First-principles data

With PET-OMAD-S (machine-learned potential), we obtain for orthorhombic Al$_5$N$_3$PAs [No. 44] a θ$_D$ from elastic constants of 559.9 K.
Calculations on tetragonal ordered HgSe$_{0.5}$Te$_{0.5}$ [No. 122] (on the lattice of Cd2SeTe) with r2SCAN meta-GGA yield a mean nearest-neighbor separation of 2.713 angstrom and an average nearest-neighbor distance at the 4-coordinate Hg site of 2.748 angstrom.
Calculations on monoclinic La$_2$CrMoO$_8$ [No. 5] (+2% uniaxial strain along [001]) with PBEsol0 yield a largest local magnetic moment (spin contribution) of 1.855 μB.
Calculations on hexagonal TiPdGe [No. 187] with HSE06 hybrid DFT yield a D(E) averaged from about 0.2 eV below to about 0.2 eV above E$_F$ of 0.318 states/eV per atom and a Fermi velocity averaged over the Fermi surface of 4.296 10⁵ m/s.
With HSE06+BSE, we obtain for MgSnO2 [I4mm] (+0.5% biaxial strain in the (100) plane) a BSE refractive index at 589 nm of 2.344.
Calculations on ZnLaSn [P4/nmm] with r2SCAN meta-GGA yield a ρ$_{0λ}$ along c of 26.23 10⁻¹⁶ Ω m².
Calculations on monoclinic K$_2$CdSnS$_4$ [No. 5] with SG4 (remark: doubtful: it includes the strain energy of another functional's geometry) yield a formation energy of -0.8 eV/atom.
Calculations on orthorhombic Zn$_3$TeO$_2$ [No. 36] with DFT (PBEsol) yield a bulk modulus of 100 GPa.
Calculations on cubic V$_3$TaN [No. 221] with SG4 yield a formation energy of -0.5 eV/atom.
Calculations on tetragonal Y$_3$PdAg$_2$ [No. 123] with TPSS (remark: doubtful: it includes the strain energy of another functional's geometry) yield a formation energy of -0.5 eV/atom.
With DFT-LDA, we obtain for tetragonal BaRu$_2$C$_2$ [No. 139] (on the lattice of BaFe2C2) a theoretical E$_{gap}$ of 0.0 eV.
Calculations on Cr3Si-type Ti$_3$Pt (+2% biaxial strain in the (111) plane) with DFT (PBEsol) yield a cell volume per atom of 16 Å³ per atom. In experiments on unstrained Ti3Pt (Pm-3n), the volume is 15.91 Å³/atom (diffraction).